Calculated properties

According to r²SCAN+rVV10, SrTiO$_3$ (perovskite, 4 f.u. cell, 1 Ba in place of Sr) (Pm phase under (110) epitaxial strain of 0%, referred to pseudocubic axes a ≤ b) (remark: not checked against measurements; for one orientation of the dopants) has a lattice constant a of 3.925 Å, a lattice constant b of 3.925 Å, a lattice constant c of 3.924 Å, a volume per formula unit of 60.47 Å³, a mean bond angle at the anions that join octahedra of 175.3 degrees and a largest deviation of a cell angle from 90° of 0.1 degrees. At the GGA-PBEsol level, zinc blende AlN with compensating cation and N vacancies on 4.17% and 4.17% of their respective sites (fully relaxed Al$_{46}$N$_{46}$ supercell) shows a lattice constant a of 4.393 Å. At the r²SCAN+rVV10 level, layered h-AlN (constrained flat) with 16.7% Sc on the cation sublattice and the dopants successively filling adjacent c-planes (fully relaxed Al$_{40}$Sc$_8$N$_{48}$ supercell) shows a lattice constant a of 3.376 Å and a lattice constant c of 4.181 Å. According to r²SCAN, TiRhSi (space group Pnma) (axes b < a < c) has a lattice constant a of 6.254 Å, a lattice constant b of 3.805 Å and a lattice constant c of 7.224 Å. At the r²SCAN+rVV10 level, a (111) superlattice of rock-salt MgO and BeO (1 and 1 cation planes in turn, stress-free, space group R32, pseudocubic axes a ≤ b ≤ c) (remark: not checked against measurements; the rock-salt cell is probably only metastable; the structure is a saddle, not a minimum) shows a lattice constant a of 3.969 Å, a lattice constant b of 3.969 Å, a lattice constant c of 3.969 Å, a volume per formula unit of 15.62 Å³ and a largest deviation of a cell angle from 90° of 0.6 degrees. At the GGA-PBEsol level, rutile-structured TiO$_2$ with 1 barium substituted for titanium and 1 missing oxygen atom per 16 formula units (lowest-energy configuration found, relaxed to zero stress, space group P1, parent rutile axes with a ≤ b) (remark: not checked against measurements; the rutile cell is partly reconstructed; the rutile cell can't hold a distortion that may lower it) shows a lattice constant a of 4.589 Å, a lattice constant b of 4.712 Å, a lattice constant c of 2.969 Å, a volume per formula unit of 32.09 Å³ and a largest deviation of a cell angle from 90° of 1.2 degrees. According to GGA-PBEsol, La-substituted polar orthorhombic Hf$_{0.5}$Zr$_{0.5}$O$_2$ with La on 6.25% of cation sites and 1.56% of the O sites vacant to compensate it ((111) film, in-plane biaxial strain +2%, a single quasi-random Hf$_{15}$Zr$_{15}$La$_2$O$_{63}$ configuration) (remark: not checked against measurements) has a lattice constant a of 5.312 Å, a lattice constant b of 5.104 Å and a lattice constant c of 5.133 Å. According to r²SCAN, tantalum rhodium phosphide (TaRhP) (space group Pnma, No. 62) (short axis b, intermediate axis a, long axis c) has a lattice constant a of 6.310 Å, a lattice constant b of 3.735 Å and a lattice constant c of 7.164 Å. At the GGA-PBEsol level, the Ruddlesden-Popper form of Sr$_5$Ti$_4$O$_{13}$ ((001) film clamped to the lattice of SrVO3, space group Ccce, the ideal Ruddlesden-Popper cell's axes a ≤ b) (remark: not checked against measurements) shows a lattice constant a of 3.811 Å, a lattice constant b of 3.811 Å, a lattice constant c of 36.386 Å, a volume per formula unit of 264.17 Å³ and a mean bond angle at the anions that join octahedra of 170.7 degrees. At the r²SCAN level, CsCl-type YCd shows a lattice constant a of 3.737 Å. Measurements on YCd (Pm-3m) find a = 3.719 Å (CsCl type, 298 K). According to LDA, a (100) superlattice of rutile TiO2 and SiO2 (1 and 1 cation planes in turn, stress-free, space group Cmmm, the ideal rutile cell's axes) (remark: not checked against measurements) has a lattice constant a of 4.396 Å, a lattice constant b of 4.396 Å, a lattice constant c of 2.767 Å, a volume per formula unit of 26.73 Å³ and a largest deviation of a cell angle from 90° of 0.5 degrees. According to RPBE, Au3Cd (space group Pm-3m) has a lattice constant a of 4.2468 Å. According to GGA-PBEsol, the Sr-Ag compound SrAg$_5$ (space group P6/mmm, No. 191) has a lattice constant a of 5.626 Å and a lattice constant c of 4.5636 Å. In the lab, it shows a = 5.644, c = 4.631 Å (diffraction). At the LDA level, wurtzite AlN with Cr on 8.33% of the cation sites (stress-free, one quasi-random Al44Cr4N48 cell) (remark: not checked against measurements) shows a lattice constant a of 3.102 Å and a lattice constant c of 4.937 Å. At the r²SCAN+rVV10 level, polar orthorhombic (Pca21) ZrO2 with Al on 6.25% of the cation sites, Sc on 6.25% of the cation sites and compensating vacancies on 3.12% of the O sites (stress-free, one quasi-random Zr28Al2Sc2O62 cell) (remark: not checked against measurements; a more distorted form of the stress-free polar phase is lower) shows a lattice constant a of 5.240 Å, a lattice constant b of 5.054 Å and a lattice constant c of 5.081 Å. At the r²SCAN+rVV10 level, Gd-substituted polar orthorhombic Hf$_{0.5}$Zr$_{0.5}$O$_2$ with Gd on 6.25% of cation sites and 1.56% of the O sites vacant to compensate it ((001) film, in-plane biaxial strain +2%, a single quasi-random Hf$_{15}$Zr$_{15}$Gd$_2$O$_{63}$ configuration) (remark: not checked against measurements) shows a lattice constant a of 5.374 Å, a lattice constant b of 5.159 Å and a lattice constant c of 5.036 Å.